First-principles data

* NiAl [Pmmn], (001) surface, 10.2 Å film: r2SCAN density of states within about 0.2 eV of the Fermi level 0.550 states/eV per atom
* Ta3NbN4O4 [Cm], neutral Ta interstitial, 36-atom cell: PBEsol net spin moment of the cell 0.965 μB, largest spin moment on one atom 0.126 μB
* BiSbSeTe2 [P21/m], sheet, 3 layers: HSE06@PBE calculated band gap 0.67 eV
* InAlAsBi [Pm], neutral Bi antisite on the In site (Bi_In) (site 1 of 2), supercell size: 32 atoms: LDA calculated gap between filled and empty levels 0.067 eV
* SrAlInS4 [Ama2]: PBE calculated band gap 2.74 eV
* WMoTe4 [Pmn21], sheet, 3 layers: PBE+D3(BJ) work function 4.37 eV
* defect chalcopyrite cadmium gallium selenide, neutral vacancy on the Cd sublattice (V_Cd), referenced to the elemental phases, 35 atoms per supercell, biaxial ε∥ = +3% in (001): r2SCAN (remark: doubtful: it includes the strain energy of another functional's geometry) formation energy 3.49 eV
* In4Ga3P6As [Cm], Si on the P site (Si_P) (site 5 of 6), 1/12 substitution: PBE+D3(BJ) calculated widest gap near the Fermi level 0.719 eV, calculated gap between filled and empty levels 0.000 eV
* Fe2PtPd(110) surface [P4/mmm], film thickness 5.8 Å: PBE mean distance to the nearest neighbour 2.633 Å, distance between the film's outermost nuclei 3.882 Å, shortest distance between two atoms 2.587 Å
* NbWS4 [Pm], two-dimensional crystal, 1 monolayer: PBEsol work function 5.99 eV
* niobium iron antimonide (NbFeSb) [F-43m]: PBE lattice constant a 5.956 Å [experimental value: a = 5.95 Å (half-Heusler)]
* Mo2SbS2 [P21/m]: MACE-MPA-0 (machine-learned potential) volume 19.3 Å³ per atom [experimental value: volume = 18.68 Å³/atom (diffraction)]